PBE+D3(BJ) gives KI [Fm-3m] a shear modulus (Hill average) of 6.51 GPa, a Young's modulus (Hill average) of 16.75 GPa, an elastic constant C11 of 33.67 GPa, an elastic constant C12 of 2.86 GPa and an elastic constant C44 of 3.33 GPa. Experiment gives KI (Fm-3m) a shear modulus of 6.2 GPa (cubic), a Young's modulus of 15.34 GPa (NaCl structure, polycrystal, 298 K, Voigt-Reuss-Hill average of single-crystal constants, from single-crystal elastic constants), a C11 of 26.7 GPa (adiabatic), a C12 of 4.5 GPa (ultrasonic pulse technique) and a C44 of 3.7 GPa (rocksalt). r2SCAN+D3(BJ) predicts that TaMo3S5Te3 [Pm] (+0.8% uniaxial strain along [100]) has a volume of 21.0 Å³ per atom. PET-MAD-S 1.6 (machine-learned potential) predicts that Re2N3F3 [C2] (+1.5% uniaxial strain along [001], other dimensions held) has an energy relative to the unstrained cell of 1.862 meV/atom and a uniaxial stress, positive in tension of 2.994 GPa. GFN1-xTB (tight binding) gives Ge5C7 [P3m1] a bulk modulus of 86 GPa. PBE+D3(BJ) predicts that Si3C2Ge [P3m1] has a formation energy of 0.19 eV per atom. DFT-PBEsol predicts that HfZrN2 [P4/mmm] (+1% biaxial strain in the (001) plane) has a strain normal to the (001) plane of -0.314 %. DFT-PBE predicts that Ru2Co2NiSi10 [R3m] (-0.75% uniaxial strain along [0001]) has a density of states within about 0.4 eV of the Fermi level of 0.355 states/eV per atom, an energy relative to the unstrained cell of 0.598 meV/atom and a uniaxial stress, positive in tension of -1.759 GPa. DFT (LDA) predicts that WTi3O8 [Cm] (-1.6% biaxial strain in the (001) plane) has a longest distance from O to its first shell of neighbours of 2.099 Å and a strain normal to the (001) plane of 1.104 %. RPBE+D3 predicts that GaP (+2.4% biaxial strain in the (001) plane, other dimensions held) has an electron effective mass of 0.09 electron masses. In the lab, unstrained GaP (zincblende, F-43m) shows an electron mass of 0.35 m_e (X minimum). MACE-MPA-0 (machine-learned potential) gives PdPtNi [P3m1] a bulk modulus of 200 GPa. DFT-PBE gives Co2IrNiAs2 [P-62m] (-2% biaxial strain in the (0001) plane) a strain normal to the (0001) plane of 4.135 %. GFN1-xTB (tight binding) predicts that wurtzite BP (at 7.5 GPa) (remark: without LO-TO splitting) has a highest zone-center phonon of 826 cm⁻¹. In experiments on BP (zinc blende, F-43m) at ambient pressure, the highest zone-centre phonon is 794 cm⁻¹ (300 K, Raman scattering). DFT-PBEsol predicts that KLiBi2O6 [R3] has a calculated band gap of 0.31 eV. PBE+D3(BJ) gives Zr2S2SeTe [P3m1] a density of states within about 0.2 eV of the Fermi level of 0.193 states/eV per atom. HSE06@PBE predicts that a two-dimensional crystal of CaSnO2 (+0.8% biaxial strain in its plane) has an ionization energy of 4.48 eV. DFT-r2SCAN predicts that InN (remark: without LO-TO splitting) has a highest zone-center phonon of 571 cm⁻¹. Experiment gives InN (F-43m) a highest zone-centre phonon of 457 cm⁻¹ (film, Raman scattering).